Computed values

Q: What does vdW-DF-cx give for Nb (Im-3m)?
A: The theoretical band gap Eg is 0.00 eV.
As measured, it has a band gap of 0 eV (a metal, no gap).

Q: What does HSE06@PBE give for ordered W0.5Mo0.5S2 (Pmma)?
A: The theoretical band gap Eg is 1.27 eV.
Measurements on W0.5Mo0.5S2 (alloy, P63/mmc) find a band gap of 1.4 eV (photoluminescence at ambient conditions).

Task: estimate the HSE06@PBE result for a (11-20) slab of wurtzite MgTe (t_film = 20.5 Å).
Answer: theoretical band gap Eg 3.37 eV
In the lab, bulk MgTe (β, wurtzite, P63mc) shows a band gap of 3.49 eV (direct).

Q: What does DFT (PBEsol) give for a (100) slab of tetragonal Nb4N3 (t_film = 8.7 Å)?
A: The theoretical band gap Eg is 0.00 eV.
Measurements on bulk NbN0.75 (alloy) find a band gap of 0 eV (metallic, no gap).

Task: estimate the DFT (PBEsol) result for Cs4Sn3PbI12 (Im-3m).
Answer: theoretical band gap Eg 0.38 eV

Task: estimate the HSE06@PBE result for a two-dimensional crystal of ordered MoS0.5Se1.5 (Cm) (3-layer stack).
Answer: theoretical band gap Eg 1.30 eV

Q: What does DFT (PBEsol) give for ordered Ca0.5Ba0.5S (R-3m)?
A: The theoretical band gap Eg is 1.87 eV.

Task: estimate the DFT (PBEsol) result for a (010) slab of Nb2Se3 (P2_1/m) (t_film = 3.4 Å).
Answer: theoretical band gap Eg 0.00 eV
Experimentally, bulk Nb2Se3 (P21/m) has a band gap of 0 eV (a metal, no gap).

Q: What does HSE06@PBE give for the (100) surface of HfSiO4 (Pmn21) (8.9 Å film)?
A: The theoretical band gap Eg is 4.91 eV.
When bulk HfSiO4 (amorphous) is measured, the band gap is 6.0 eV.

Q: What does HSE06@PBE give for Sn2GeZnO4 (Pm)?
A: The theoretical band gap Eg is 1.27 eV.

Task: estimate the DFT (PBE) result for a (010) slab of InAlO3 (Cc) (t_film = 12.3 Å).
Answer: theoretical band gap Eg 2.09 eV

Q: What does HSE06@PBE give for InGa2P3 (Cmc2_1)?
A: The theoretical band gap Eg is 1.94 eV.

Task: estimate the DFT-LDA result for hcp Mg.
Answer: theoretical band gap Eg 0.00 eV
As measured, it has a band gap of 0 eV (hex, a metal, no gap).

Task: estimate the DFT (PBEsol) result for a (11-20) slab of TaWN2 (P3m1) (t_film = 6.1 Å) (remark: doubtful: the gap is so narrow that the bands may be crossed or inverted).
Answer: theoretical band gap Eg 0.05 eV

Q: What does PBEsol+D3 give for a (010) slab of Na2ZnSnO4 (C2/m) (t_film = 6.3 Å)?
A: The theoretical band gap Eg is 1.32 eV.

Task: estimate the PBE0 result for Hg3Zn3Te5Se (P31m).
Answer: theoretical band gap Eg 1.30 eV

Q: What does DFT (PBE) give for CaN2 (I4/mmm)?
A: The theoretical band gap Eg is 0.00 eV.

Q: What does vdW-DF2 give for a (010) slab of M'-YTaO4 (t_film = 16.3 Å)?
A: The theoretical band gap Eg is 4.07 eV.
When YTaO4 (P2/c) is measured, the optical gap is 5.1 eV (at an unstated temperature, from absorption and luminescence, on a powder).

Q: What does r2SCAN meta-GGA give for a (100) slab of TaGa2Al (I-4m2) (t_film = 7.6 Å)?
A: The theoretical band gap Eg is 0.00 eV.

Q: What does PBE0@PBE give for a two-dimensional crystal of 1T-GeI2 (4-layer stack)?
A: The theoretical band gap Eg is 3.32 eV.
Experimentally, bulk GeI2 (P-3m1) has a band gap of 2.59 eV (optical measurement).

Task: estimate the r²SCAN+rVV10 result for a (0001) slab of alpha-Ga2O3 (R-3c) (t_film = 4.5 Å).
Answer: theoretical band gap Eg 2.85 eV
Measurements on bulk Ga2O3 (α, corundum, R-3c) find a band gap of 5.1 eV.

Task: estimate the revPBE result for Ti2TaVSi8 (C222).
Answer: theoretical band gap Eg 0.00 eV

Task: estimate the HSE06@PBE result for a (100) slab of HfGeO4 (I-4m2) (t_film = 5.7 Å).
Answer: theoretical band gap Eg 4.26 eV

Q: What does DFT-LDA give for MgTiB4 (Immm)?
A: The theoretical band gap Eg is 0.00 eV.

Q: What does r²SCAN+D4 give for zinc-blende InN?
A: The theoretical band gap Eg is 0.00 eV.
In experiments on it, the band gap is 0.61 eV (zincblende, direct).

Q: What does r2SCAN meta-GGA give for Ti4PdPt3Si4 (P-43m)?
A: The theoretical band gap Eg is 1.06 eV.

Q: What does PBE+D3(BJ) give for a (11-20) slab of Cd2ZnS3 (P3m1) (t_film = 4.1 Å)?
A: The theoretical band gap Eg is 2.31 eV.

Task: estimate the r2SCAN meta-GGA result for a (110) film of CuSe (about 8 Å thick, with Te for the outermost Se).
Answer: theoretical band gap Eg 0.00 eV

Q: What does HSE06 hybrid DFT give for a (110) slab of rock-salt PbSe (t_film = 4.4 Å)?
A: The theoretical band gap Eg is 2.20 eV.
Measurements on bulk PbSe (Fm-3m) find a band gap of 0.27 eV (approximate).

Task: estimate the optB86b-vdW result for Ba2Pd4P2SbAs (I4mm).
Answer: theoretical band gap Eg 0.00 eV

Task: estimate the revPBE result for the (100) surface of ZrTiN2 (Pmmn) (7.7 Å film).
Answer: theoretical band gap Eg 0.00 eV

Q: What does DFT-LDA give for a (001) slab of face-centered cubic Pt (t_film = 11.9 Å)?
A: The theoretical band gap Eg is 0.00 eV.
Experiment gives bulk Pt (Fm-3m) a band gap of 0 eV (a metal, no gap).